Calculated properties

orthorhombic Tm4AsS3 (No. 65) by r²SCAN+rVV10 => V/N 20.5 Å^3/atom
YSbSe3 (R3m) by r²SCAN+rVV10 => theoretical density 5.37 g/cm3, ΔE vs. competing phases 52 meV/atom, cohesive energy per atom 4.23 eV atom⁻¹
monoclinic Hf2WO6 (No. 12) by r²SCAN+U+rVV10 => theoretical density 9.88 g/cm3, ΔE vs. competing phases 195 meV/atom
monoclinic Fe(C2H2N9)2·4H2O (No. 14) by r²SCAN+rVV10 => V/N 9.0 Å^3/atom [experiment: volume 9.56 Å³/atom (296 K, diffraction)]
triclinic MnPd72Si23 (No. 1) by DFT (PBEsol) (remark: the magnetic order is undecided) => total magnetic moment per atom 0.05 Bohr magnetons per atom
tetragonal Y4Se7 (No. 117) by HSE06 hybrid DFT => calculated bandgap 0.00 eV
monoclinic Cu3Mo2O10 (No. 14) by r2SCAN meta-GGA => elongation of the equilibrium morphology 1.46, flatness of the Wulff polyhedron 2.45, Wulff area ratio A_{hkl}/A_total for the dominant form 51 %, mean specific surface energy of the Wulff polyhedron 0.30 J/m2, energy of formation for a particle 5 nanometres in size -1.317 eV atom⁻¹, sphericity (Wulff construction) 0.72
orthorhombic ScPtSi (No. 62) by DFT (PBEsol) => modulus of elasticity in shear 65 GPa, tensile modulus 171 GPa
monoclinic Pb3(BO3)2 (No. 12) by r²SCAN+rVV10 => theoretical density 7.55 g/cm3, cohesive energy per atom 5.46 eV atom⁻¹
monoclinic AlTaO3 (No. 12) by a calculation of effective masses (r²SCAN on HSE06's structure, without spin-orbit coupling) => energy separation between the highest and second-highest valence bands at the VBM k-point 1.61 eV
orthorhombic Ba2Si5N8 (No. 31), Be_i by r²SCAN, against HSE06's band edges => donor ionization energy 1.19 eV, deepest defect level measured from the nearest band edge 1.19 eV
triclinic Sr2La8SnSi5O26 (No. 1) by an optimally tuned hybrid (PBE-based) => tuned short-range Hartree–Fock exchange fraction 24.7 %, ⟨r²⟩ − ⟨r⟩² of the Wannier function used for tuning 1.24 Å²
cubic Sr6HfO8 (No. 225) by r²SCAN0 => heat of formation -3.18 eV atom⁻¹
monoclinic In4(P2S6)3 (No. 14) by DD-RSH-CAM with spin-orbit coupling => calculated Eg^dir − Eg (DD-RSH-CAM) 0.08 eV
tetragonal BaNb7O9 (No. 123) by r2SCAN meta-GGA => heat of formation -2.52 eV atom⁻¹
Hf3SnO8 (P1), neutral O vacancy by r2SCAN meta-GGA => ΔM_tot per vacancy 0.00 Bohr magnetons